{"formula": "AlNiAg", "sg": "I4mm", "case": "(110) facet, 10.6 Å film", "xc": "optB88-vdW", "remark": "doubtful: it includes the strain energy of another functional's geometry", "surface energy [J/m2]": 1.45}
{"formula": "ZrBaO2", "sg": "R3m", "xc": "GGA-PBE", "energy of formation [eV/atom]": -2.29}
{"formula": "Ti2Zr2HfN5", "sg": "I4/mmm", "xc": "GGA-PBEsol", "density of states within about 0.4 eV of the Fermi level [states/eV per atom]": 0.400}
{"formula": "SnGeSSe", "sg": "R3m", "case": "(11-20) surface, 4.0 Å film", "xc": "r²SCAN", "mean distance to the nearest neighbour [Å]": 2.540, "distance between the film's outermost nuclei [Å]": 2.120, "shortest distance between two atoms [Å]": 2.520}
{"formula": "AlSc4In2N7", "sg": "Imm2", "xc": "revPBE", "hole mass (harmonic mean over directions) [m_e]": 0.445}
{"formula": "Ti2HfZrO8", "sg": "P-1", "xc": "optB88-vdW", "energy of mixing from ZrTi3O8 and ZrHf3O8 in the C2/m structure [meV/atom]": 6.064}
{"formula": "PtZr", "case": "film with its surfaces parallel to the (001) planes, about 8 Å thick", "xc": "GGA-PBE", "work function [eV]": 4.08}
{"formula": "Ni2CeSiGe", "sg": "I4mm", "case": "(100) facet, 4.1 Å film", "xc": "GGA-PBE", "surface energy [J/m2]": 1.44}
{"formula": "Al5P3As2", "case": "(100) film, about 8 Å thick ({110} on the underlying cubic axes)", "xc": "GGA-PBEsol", "electron affinity [eV]": 4.33}
{"formula": "Hf3SeS5", "sg": "P31m", "xc": "PBE+D3(BJ)", "density [g/cm³]": 6.452, "mean distance to the nearest neighbour [Å]": 2.551, "lattice constant a [Å]": 6.276, "lattice constant c [Å]": 5.846, "mean distance from Se to its 3 nearest neighbours [Å]": 2.668, "mean distance from S to its 3 nearest neighbours [Å]": 2.541}
{"formula": "SnGe2O6", "sg": "C222", "xc": "LDA", "calculated band gap [eV]": 2.62}
{"formula": "Cd2AsPSe6", "case": "neutral Se-on-Cd antisite defect (SeCd) (site 2 of 2) in a sheet, 30-atom cell", "xc": "r²SCAN", "remark": "doubtful", "ionization energy [eV]": 5.80}
{"formula": "PbAu2Ca2", "sg": "P4/mbm", "xc": "GGA-PBEsol", "lattice constant a [Å]": 7.918, "lattice constant c [Å]": 3.858, "density [g/cm³]": 9.354, "mean distance to the nearest neighbour [Å]": 2.931, "shortest distance between two atoms [Å]": 2.782, "experiment": "a = 8.038, c = 3.825 Å (293 K, diffraction)"}
{"formula": "Cu2Sb-type AlMnGe", "sg": "P4/nmm", "case": "(001) facet, 11.7 Å film", "xc": "MACE-MPA-0 (machine-learned potential)", "surface energy [J/m2]": 1.36}
{"formula": "TaNb3", "sg": "Fm-3m", "case": "(110) surface, 7.0 Å film", "xc": "r²SCAN", "work function [eV]": 4.72}
{"formula": "GaInO3 II", "case": "(10-10) facet, 5.8 Å film", "xc": "GGA-PBEsol", "surface energy [J/m2]": 0.90}
{"formula": "ordered Ge0.5Si1.5C3", "sg": "Cm", "case": "Ga on the Si site (GaSi) (site 3 of 3), 16.7% Ga", "xc": "GGA-PBE", "change in volume per atom [%]": 0.855}
{"formula": "ordered In0.5Ga0.5S", "sg": "P-6m2", "case": "Cd on the In site (CdIn), 12.5% Cd", "xc": "PBE+D3(BJ)", "remark": "doubtful", "net spin moment of the cell [μB]": 0.217, "largest spin moment on one atom [μB]": 0.029}
{"formula": "vacancy-ordered double perovskite Cs2SnBr6", "sg": "Fm-3m", "xc": "rSCAN", "calculated band gap [eV]": 1.80}
{"formula": "Sn2GeTe6", "case": "two-dimensional crystal", "xc": "r²SCAN", "density of states within about 0.4 eV of the Fermi level [states/eV per atom]": 0.507}
{"formula": "rhombohedral MoS2", "xc": "rSCAN", "hole mass (harmonic mean over directions) [m_e]": 0.718, "experiment": "MoS2 (2H, P63/mmc): hole mass = 0.8 m_e (in the basal plane, 20 K, ARPES)"}
{"formula": "Al5CuNiPt2", "sg": "P3m1", "case": "(11-20) facet, 4.0 Å film", "xc": "r²SCAN", "work function [eV]": 4.50}
{"formula": "alpha-quartz SiO2", "sg": "P3121", "case": "(0001) surface, 7.3 Å film", "xc": "RPBE", "calculated smallest direct gap [eV]": 3.695, "experiment": "bulk SiO2 (P42/mnm): optical gap = 8.75 eV (single crystal, 290 K, optical absorption threshold)"}
{"formula": "ZrN", "sg": "P63/mmc", "case": "neutral O interstitial (O_i), 36-atom cell, Zr-rich", "xc": "SevenNet-0 (machine-learned potential)", "defect formation energy [eV]": -0.95}
{"formula": "AuLiAsCl", "sg": "Pmmn", "case": "(010) facet, 14.3 Å film", "xc": "PBE+D3(BJ)", "density of states within about 0.2 eV of the Fermi level [states/eV per atom]": 0.158}
{"formula": "ordered Mg0.5Cd0.5Cl2", "sg": "C2/m", "xc": "LDA", "volume [Å³/atom]": 22.2}
{"formula": "CuPt-ordered GaP0.5As0.5", "case": "Te on the As site (TeAs), 25% Te", "xc": "PBE+D3(BJ)", "calculated widest gap near the Fermi level [eV]": 0.436, "calculated gap between filled and empty levels [eV]": 0.000, "experiment": "undoped GaP0.5As0.5 (alloy, F-43m): band gap = 2.05 eV"}
{"formula": "MoW2S3Se3", "sg": "Cm", "case": "two-dimensional crystal, 2 layers", "xc": "vdW-DF-cx", "remark": "doubtful", "electron affinity [eV]": 3.80}
{"formula": "Ni2Pd3Co", "sg": "C2/m", "case": "(100) facet, 19.2 Å film", "xc": "LDA", "net moment [μB/atom]": 0.72}
{"formula": "NbTaK2O6", "sg": "Fm-3m", "case": "neutral vacancy on the K sublattice (VK), 40-atom cell", "xc": "GGA-PBE", "remark": "doubtful", "net spin moment of the cell [μB]": 0.006, "largest spin moment on one atom [μB]": 0.000}
{"formula": "Y2CaTe2Se2", "sg": "P2/m", "xc": "r²SCAN", "volume [Å³/atom]": 31.9}
{"formula": "CoPAs2Cl2", "sg": "C2", "case": "two-dimensional crystal, 1 layer", "xc": "rev-vdW-DF2", "net moment [μB/atom]": 0.17}